Computed values

magnesium zinc tin oxide MgZnSn2O6 (space group R3, #146), +2.4% biaxial strain in the (0001) plane / PBE+D3(BJ) / calculated band gap 1.4 eV
rubidium iron telluride RbFeTe2 (space group C2/c, #15) / PET-OMat-S (machine-learned potential) / volume 36 Å³/atom
scandium cadmium germanide ScCdGe (space group P6_3mc, #186) / PET-OMAD-S (machine-learned potential) / shear modulus (Hill average) 22.47 GPa / Young's modulus (Hill average) 61.67 GPa / elastic constant C11 111.5 GPa / elastic constant C12 95.99 GPa / elastic constant C13 51.34 GPa / elastic constant C33 111.1 GPa
ZrTi7N4 (space group Amm2) / PET-MAD-S 1.6 (machine-learned potential) / lowest optical phonon at the zone centre (negative if imaginary) 100.0 cm⁻¹
hafnium molybdenum nitride HfMoN2 (space group Imm2, #44), -1.5% uniaxial strain along [100], other dimensions held / DFT-PBE / density of states within about 0.2 eV of the Fermi level 0.358 states/eV per atom / energy relative to the unstrained cell 4.040 meV/atom / uniaxial stress, positive in tension -7.350 GPa
Mg2O6SiZr (space group R3, #146) / PBE+U / volume 10 Å³/atom
Li4NiHg2Sn intermetallic (space group R3m, #160), +1.6% uniaxial strain along [0001] / DFT-r2SCAN / volume 17 Å³/atom
Rh3Co7 intermetallic (space group P3m1, #156), +2% biaxial strain in the (0001) plane / DFT-PBEsol (remark: doubtful) / energy relative to the unstrained cell 14.07 meV/atom
barium lead tin oxide Ba2PbSnO6 (space group Fm-3m, #225) / SevenNet-l3i5+D3(BJ) (machine-learned potential) / lowest optical phonon at the zone centre (negative if imaginary) -100.7 cm⁻¹
Ga3AlAs4 (space group Cm), +1.5% uniaxial strain along [001] / GFN1-xTB (tight binding) / energy relative to the unstrained cell 1.026 meV/atom / uniaxial stress, positive in tension 0.953 GPa
CMn2SW2 (space group Pmn2_1, #31) / DFT-PBE (remark: doubtful) / density of states within about 0.4 eV of the Fermi level 0.881 states/eV per atom
barium yttrium silver oxide BaYAg2O5 (space group P4/mmm, #123) / MACE-MPA-0 (machine-learned potential) (remark: without LO-TO splitting) / highest zone-center phonon frequency 568 cm-1
NiRhAl2 intermetallic (space group P4/mmm, #123) / SevenNet-0 (machine-learned potential) (remark: without LO-TO splitting) / highest zone-center phonon frequency 372 cm-1
Si2N2O (disilicon dinitride oxide) (space group Cmc2_1, #36), +2.4% biaxial strain in the (010) plane / DFT-PBEsol / static dielectric constant 6; vs measured: unstrained Si2N2O (orthorhombic, Cmc21): static permittivity 6.1 (ceramic, sintered with Li2O additive)
MgZn5O6 (space group Cm) / DFT-PBE / hole mass (harmonic mean over directions) 0.610 m_e / shear modulus (Hill average) 41.72 GPa / Young's modulus (Hill average) 112.8 GPa / Poisson's ratio (Hill average) 0.352 / longitudinal speed of sound in a polycrystal 6.037 km/s
HfS3TeW (space group P3m1, #156), at 2 GPa / r2SCAN+D3(BJ) / density of states within about 0.2 eV of the Fermi level 0.377 states/eV per atom
Fe2CoAl intermetallic (space group P4/mmm, #123) / revPBE / density of states within about 0.2 eV of the Fermi level 0.905 states/eV per atom / mean Fermi velocity 2.495 10⁵ m/s / spin polarisation near the Fermi level -59.13 % / largest spin moment on one atom 2.031 μB
MoS3SeW (space group P3m1, #156), +2.4% biaxial strain in the (0001) plane / r2SCAN+D3(BJ) / volume 19 Å³/atom
PbS2Te2W (space group P3m1, #156) / r2SCAN+rVV10 / density of states within about 0.2 eV of the Fermi level 0.541 states/eV per atom
Ge5Si3 (space group P3m1, #156), +1.5% biaxial strain in the (0001) plane / DFT-PBE / lattice constant a 4.037 Å / lattice constant c 13.00 Å / density 4.049 g/cm³ / mean distance to the nearest neighbour 2.436 Å / shortest distance from Si to its first shell of neighbours 2.418 Å / longest distance from Si to its first shell of neighbours 2.460 Å
calcium arsenide Ca2As (space group I4/mmm, #139) / DFT-PBE / calculated band gap 0.0 eV
zinc-blende GeSn / GFN1-xTB (tight binding) / volume 28 Å³/atom
magnesium cadmium tin oxide MgCd2Sn3O6 (space group P3m1, #156) / MACE-MPA-0 (machine-learned potential) / volume 17 Å³/atom
gold gallium sulfide AuGaS2 (space group P-3m1, #164) / PET-OMat-S (machine-learned potential) / elastic constant C11 72.38 GPa / elastic constant C12 98.94 GPa / elastic constant C13 62.57 GPa / elastic constant C33 125.0 GPa / elastic constant C44 -90.83 GPa
2H-carborundum (space group P6_3mc, #186) / SevenNet-l3i5 (machine-learned potential) / volume 11 Å³/atom; vs measured: volume 10.34 Å³/atom (diffraction)
In2SSe (space group Pmn2_1, #31), +1.6% biaxial strain in the (001) plane, other dimensions held / DFT-r2SCAN / mean distance to the nearest neighbour 2.571 Å / shortest distance from Se to its first shell of neighbours 2.645 Å / longest distance from Se to its first shell of neighbours 2.677 Å
MnI2 (manganese diiodide) (space group C2/m, #12), +3.6% uniaxial strain along [010] / DFT-PBEsol / largest spin moment on one atom 4.364 μB; vs measured: unstrained MnI2 (hexagonal, P-3m1): ordered moment 4.6 μB (for Mn, neutron diffraction)
SeTeW, 2D form, +1.2% biaxial strain in its plane / HSE06@PBE / electron affinity 3.4 eV
Cd4SeTe3 (space group P3m1, #156) / DFT-PBE (remark: without LO-TO splitting) / highest zone-center phonon frequency 173 cm-1
KHF2 (potassium hydrogen fluoride) (space group I4/mcm, #140), +2.4% biaxial strain in the (110) plane / DFT-PBE / volume 15 Å³/atom; vs measured: unstrained KHF2 (I4/mcm): volume 13.68 Å³/atom (diffraction)
Cd3Zn3S4Se2 (space group P3m1), -3% biaxial strain in the (0001) plane / Stillinger-Weber (force field) / volume 22 Å³/atom
PbO (plumbous oxide), 2D form, +0.75% biaxial strain in its plane / DFT-PBE / electron affinity 2.1 eV